Computed values

magnesium aluminate spinel in Fd3̄m
functional: PBEsol
static permittivity: 8
lab value: static permittivity 8.5 (ceramic, microwave frequency)

double perovskite barium magnesium tungstate in Fm3̄m
functional: RPBE
static permittivity: 29
lab value: static permittivity 19 (complex perovskite, at microwave frequency)

rhombohedral perovskite praseodymium aluminate
functional: PBEsol
static permittivity: 24
lab value: static permittivity 23.2 (ceramic, at 10 GHz)

X2 phase yttrium orthosilicate
functional: r2SCAN+D3
static permittivity: 11
lab value: static permittivity 10.96 (middle principal value, infrared generalized ellipsometry)

t-zirconia
functional: PBE
static permittivity: 92
lab value: static permittivity 26 (tetragonal, ceramic, 298 K, at 100 kHz)

alpha-Al2O3 in R-3c
functional: r2SCAN+rVV10
static permittivity: 10
lab value: static permittivity 9 (ceramic, 95% density)

Bi2O2Se in I4/mmm
functional: r2SCAN+D4
static permittivity: 347
lab value: static permittivity 510 (in the basal plane, oscillator fit to far-infrared reflectivity)

wakefieldite (yttrium orthovanadate)
functional: RPBE
static permittivity: 14
lab value: static permittivity 9.9 (polycrystal, microwave dielectric measurement)

wurtzite beryllium oxide
functional: HSEsol
static permittivity: 7
lab value: static permittivity 6.5 (298 K)

wolframite-type magnesium molybdate
functional: PBE
static permittivity: 16
lab value: MgMoO4 (C2/m): static permittivity 7.07 (ceramic, at microwave frequency)

Sr₅Nb₄O₁₅ in P3̄c1
functional: r2SCAN+rVV10
static permittivity: 53
lab value: static permittivity 40 (polycrystal, 93% dense, microwave resonator)

rock-salt CaSe in Fm-3m
functional: r2SCAN+rVV10
static permittivity: 11
lab value: static permittivity 7.8

Ag2MoO4 in Fd-3m
functional: revPBE
static permittivity: 17
lab value: static permittivity 8.08 (ceramic, microwave, sintered at 450 C)

α-SnSe in Pnma
functional: revPBE
static permittivity: 27
lab value: static permittivity 45 (orthorhombic, distorted NaCl)

monoclinic bismuth iron molybdate
functional: r2SCAN+D3, with HSE06's ε∞
remark: D3 may have made this false
static permittivity: 25

2H-molybdenum diselenide
functional: r2SCAN+D4
static permittivity: 13
lab value: static permittivity 17.8 (2H, in the basal plane, infrared reflectivity)

CaSnSiO5 in C2/c
functional: r2SCAN
static permittivity: 18
lab value: static permittivity 11.4 (polycrystal, microwave dielectric measurement)

hardystonite (Ca₂ZnSi₂O₇)
functional: r2SCAN
static permittivity: 11
lab value: static permittivity 11 (polycrystal, microwave measurement)

rutile zinc fluoride in P4₂/mnm
functional: revPBE+D3
static permittivity: 9

cubic boron nitride
functional: LDA
static permittivity: 7
lab value: static permittivity 7.1 (300 K, infrared reflectivity)

MgTe₂O₅ in Pbcn
functional: r2SCAN+D3
static permittivity: 15
lab value: static permittivity 10.5 (ceramic, at 5.3 GHz)

cubic zinc sulfide
functional: revPBE+D3
static permittivity: 9
lab value: static permittivity 7.9 (sphalerite, above 1 MHz)

B1 strontium oxide
functional: HSE06
static permittivity: 18
lab value: static permittivity 13.3 (cubic)

chalcopyrite AgGaSe2 in I-42d
functional: HSEsol
static permittivity: 10
lab value: static permittivity 10.48 (along c, 300 K, infrared)